Simulation summary

triclinic W₃Ba₂K₂O₁₂ (P1) | PBEsol | net moment 0.00 μB per atom
tetragonal Nb₄O₅ (I-4m2) | r2SCAN | net moment 0.00 μB per atom
hexagonal SnYbLi (P-6m2) | r2SCAN | largest atomic moment 0.26 μB | magnetisation 0.01 T | size of the spin polarisation at Fermi level 32 % | lead of parallel spins over the best other order -8 meV per magnetic atom
rock-salt SrTe (Fm-3m) | a fit to the RPA's screening (on r2SCAN's bands) | inverse range of the screening 1.15 Å⁻¹
orthorhombic AuAgCs₂S₂ (Pmma) | r2SCAN+rVV10 | net moment 0.00 μB per atom
monoclinic chromium(II) sulfide | r2SCAN | volume 16.7 Å³ per atom [observed: CrS (P63/mmc): volume 14.81 Å³/atom (diffraction)]
hexagonal Fe₄KCsO₇ (P6₃mc) | HSE06 | energy of formation -1.72 eV per atom
tetragonal SnHg₂Se₄ (P-42m) | r2SCAN+rVV10 | calculated band gap 0.58 eV
LiNiAs (P63/mmc) | r2SCAN | net moment 0.00 μB per atom
monoclinic Ba₃Se₄I₂ (C2/c) | r2SCAN+rVV10 | energy of formation -1.80 eV per atom
cubic PdFeKF₆ (F-43m) | r2SCAN+U | largest atomic moment 4.01 μB | magnetisation 0.26 T | lead of parallel spins over the best other order 71 meV per magnetic atom
hexagonal Bi₃Y₅F (P6₃/mcm) | r2SCAN (remark: the magnetic order is undecided) | largest atomic moment 0.23 μB | magnetisation 0.00 T | size of the spin polarisation at Fermi level 0.0 % | lead of parallel spins over the best other order -1.3 meV per magnetic atom
rhombohedral PdAgF₃ (R-3c) | r2SCAN linear response, mean field | mean-field Néel temperature by linear response 663 K
cubic NbZrF₆ (Fm-3m) | PBEsol | width W of the frontier d bands 0.65 eV | strongest hopping in the frontier d bands 0.083 eV | spread of the frontier d orbitals' levels 0.00 eV
Hg2FeWO6 (P-1) | r2SCAN+U | energy of formation -1.41 eV per atom
hexagonal Al₂Ni₃La (P6/mmm) | r2SCAN | density 6.54 g/cm³ | cohesive energy 4.69 eV/atom | states at Fermi level 0.53 per eV per atom
rhombohedral Sn₂Pt₂K (R-3m) | rev-vdW-DF2 | density 7.98 g/cm³ | states at Fermi level 0.553 per eV per atom
orthorhombic TlPO₄ (thallium(III) phosphate) (Cmcm) | r2SCAN | net moment 0.00 μB per atom
cubic ZrFe₂Sb (Fm-3m) | r2SCAN | energy of formation -0.11 eV per atom
monoclinic Bi₄Na₁₁ (Pm) | r2SCAN | energy of formation -0.45 eV per atom
orthorhombic In₄HgNa (Pmmm) | r2SCAN | density 7.31 g/cm³ | cohesive energy 1.93 eV/atom | states at Fermi level 0.44 per eV per atom
Ti3Co4Ge3 (Imm2), no spin | r2SCAN | density 7.35 g/cm³ | cohesive energy 4.98 eV/atom | states at Fermi level 0.173 per eV per atom
Pt2CoGa (P4/mmm) | r2SCAN | bulk modulus 206 GPa
tetragonal VCl₂F₂ (I4/mmm) | r2SCAN+rVV10 | energy of formation -2.28 eV per atom
NbMoO5Cl (Pm) | r2SCAN+rVV10 | calculated excess of a free layer's least direct gap over its band gap 0.52 eV | depth of a free layer's highest filled level below the vacuum's 8.44 eV | step in the vacuum level across a free layer 0.37 eV | calculated excess of a free layer's band gap over the crystal's -0.03 eV | net moment of a free layer 0 μB per nm²
orthorhombic NiGeTe (Pca2₁) | r2SCAN+rVV10 | volume 18.4 Å³ per atom
BiSF (R-3m) | r2SCAN+D4 | volume 21.9 Å³ per atom
orthorhombic ErSI (Pmmn) | rev-vdW-DF2 | energy of formation -1.85 eV per atom
Ca6PtPbN2 (Fm-3m) | r2SCAN | volume 22.4 Å³ per atom
orthorhombic PdNa₂S₂ (Cmc2₁) | DD-r2SCANH with spin-orbit coupling | excess of the least direct gap over the band gap by DD-r2SCANH 0.55 eV
orthorhombic RuPaSb (Pnma) | r2SCAN | net moment 0.00 μB per atom
rhombohedral MnOBr (R-3) | PBE | density 4.41 g/cm³ | cohesive energy 3.97 eV/atom